## Na<sub>2</sub>LiBa<sub>3</sub>SbBi<sub>2</sub> (space group #38)
MACE-MPA-0 (machine-learned potential) results
ΔH<sub>f</sub>: -0.80 eV atom⁻¹

## PtSbAs (space group #198)
DFT-PBEsol results
ΔH<sub>f</sub>: -0.51 eV atom⁻¹

## Cd<sub>2</sub>MgZnO<sub>4</sub> (space group #1)
WC results
remark: doubtful: it includes the strain energy of another functional's geometry
ΔH<sub>f</sub>: -1.50 eV atom⁻¹

## Rh<sub>3</sub>BSn (space group #140)
r²SCAN-L results
remark: doubtful: it includes the strain energy of another functional's geometry
ΔH<sub>f</sub>: -0.40 eV atom⁻¹

## ordered BaSn<sub>0.75</sub>Ge<sub>2.25</sub> (space group #8)
PET-MAD-S 1.6 (machine-learned potential) results
ΔH<sub>f</sub>: -0.37 eV atom⁻¹

## Ca<sub>3</sub>LaAl<sub>8</sub> (space group #160)
DFT (r2SCAN) results
ΔH<sub>f</sub>: -0.41 eV atom⁻¹

## Ca<sub>3</sub>Lu<sub>4</sub>O<sub>9</sub> (space group #146)
hybrid DFT (HSE06) results
ΔH<sub>f</sub>: -3.34 eV atom⁻¹

## scandium monogermanide (ScGe) (space group #141)
PET-OMAD-S (machine-learned potential) results
ΔH<sub>f</sub>: -0.90 eV atom⁻¹

## Na<sub>8</sub>Mo<sub>2</sub>N<sub>4</sub>S<sub>3</sub>O (space group #1)
hybrid DFT (HSE06) results
ΔH<sub>f</sub>: -0.83 eV atom⁻¹

## FePd<sub>3</sub>Cu (space group #63)
hybrid DFT (HSE06) results
remark: doubtful: it includes the strain energy of another functional's geometry
ΔH<sub>f</sub>: -0.33 eV atom⁻¹

## chalcopyrite silver gallium sulfide (space group #122)
SevenNet-l3i5 (machine-learned potential) results
ΔH<sub>f</sub>: -0.52 eV atom⁻¹
lab value: formation enthalpy = -302.8 kJ/mol (298 K, EMF)

## magnesium tetraboride (MgB<sub>4</sub>) (space group #62)
DFT (r2SCAN) results
ΔH<sub>f</sub>: -0.18 eV atom⁻¹
lab value: formation enthalpy = -71.93 kJ/mol (calorimetry)